{"formula": "Bi4La2O9", "sg": "P-1", "xc": "r2SCAN", "theoretical VBM–CBM gap [eV]": 2.75}
{"formula": "PdHf3Ge3", "sg": "C2/m", "xc": "r2SCAN", "cell volume per atom [Å3/atom]": 17.7}
{"formula": "TiCoGe2", "sg": "Pbam", "xc": "r2SCAN", "shear elastic modulus [GPa]": 86, "E [GPa]": 217}
{"formula": "Nb8TlP4Se8", "sg": "P-6m2", "xc": "r²SCAN+rVV10", "calculated density [g/cm^3]": 6.03, "cohesive energy [eV/atom]": 5.39, "electronic density of states at the Fermi level N(EF) [per eV per atom]": 0.52}
{"formula": "In2Sr2Ba2N", "sg": "I4_1/amd", "xc": "r²SCAN+rVV10", "theoretical VBM–CBM gap [eV]": 0.00}
{"formula": "Nb3Ti8SbO26", "sg": "P2/m", "case": "(001) facet", "xc": "r2SCAN", "energy of adsorption of NH3 at a metal or metalloid ion site [eV]": -1.10}
{"formula": "NbTaO2NF3", "sg": "Pnma", "xc": "r²SCAN+rVV10", "cell volume per atom [Å3/atom]": 15.3}
{"formula": "MgV2F12", "sg": "R-3", "xc": "r²SCAN+U+rVV10", "shear elastic modulus [GPa]": 19, "E [GPa]": 46}
{"formula": "ZrSe2 (zirconium(IV) selenide)", "sg": "Fd-3m", "xc": "the study of doping limits (r²SCAN, against HSE06's band edges)", "p-type Fermi level limit above Ev [eV]": 0.28, "n-type Fermi-level pinning position below the conduction band edge [eV]": -1.23}
{"formula": "HfTi3Sn8O16", "sg": "C222", "xc": "r2SCAN", "compression modulus [GPa]": 71}
{"formula": "Zr2Hf2MgLi6N8", "sg": "R-3m", "xc": "r2SCAN", "magnetic moment per atom [Bohr magnetons per atom]": 0.00}
{"formula": "HfW3Cl10", "sg": "R-3", "xc": "r²SCAN+rVV10", "cell volume per atom [Å3/atom]": 28.6}
{"formula": "InAsO4", "sg": "Pbcn", "xc": "r2SCAN", "magnetic moment per atom [Bohr magnetons per atom]": 0.00}
{"formula": "KBa2AlO4", "sg": "Pnma", "xc": "r2SCAN", "shear elastic modulus [GPa]": 25, "E [GPa]": 66}
{"formula": "NaSn2Sb2", "sg": "R-3m", "xc": "r2SCAN", "magnetic moment per atom [Bohr magnetons per atom]": 0.00}
{"formula": "2H-tungsten sulfide selenide", "sg": "P6_3mc", "measured": "WSeS (P3m1): optical gap = 1.89 eV (film, 1 layer, 4 K, reflectance contrast and photoluminescence)", "xc": "HSE06", "theoretical VBM–CBM gap [eV]": 1.46}
{"formula": "AlGaGd2O6", "sg": "P2_1/c", "case": "(010) facet, against: GaN", "xc": "HSE06, as a correction to r²SCAN", "ionization energy (HSE06) [eV]": 7.70, "HSE06 electron affinity [eV]": 0.88}
{"formula": "BiO2 (dibismuth tetroxide)", "sg": "P4/m", "measured": "BiO2 (C2/c): optical gap = 2.0 eV (at an unstated temperature)", "xc": "HSE06", "theoretical direct band gap [eV]": 2.05}
{"formula": "Zr4CsTe2", "sg": "Cmcm", "xc": "rev-vdW-DF2", "cell volume per atom [Å3/atom]": 35.1}
{"formula": "Th3Ga3CsTe3", "sg": "P-31m", "case": "(0001) facet", "xc": "r2SCAN", "electron work function [eV]": 0.89}
{"formula": "scheelite SrWO4", "sg": "I41/a", "case": "(112) surface", "xc": "r2SCAN", "γ_surf [J m⁻²]": 0.63}
{"formula": "vaterite-type YBO3", "sg": "C2/c", "case": "carriers: electrons", "xc": "HSE06", "HSE06 electron effective mass along the lightest direction [m0]": 1.27, "HSE06 conduction-band effective mass in the heavy-mass direction [m0]": 3.16, "assured conduction-band density of states effective mass at the HSE06 level [m0]": 1.92, "HSE06 Fermi surface complexity factor for electrons": 1.7, "assured electron complexity factor (HSE06)": 1.1, "minimum vertical separation between the two lowest conduction bands near the CBM (HSE06) [eV]": 0.11}
{"formula": "CdNa2", "sg": "P6_3/mmc", "case": "(20-21) facet", "xc": "r²SCAN+rVV10", "electron work function [eV]": 2.92}
{"formula": "Ba2SrO(O2)2", "sg": "I4/mmm", "xc": "r2SCAN", "compression modulus [GPa]": 79}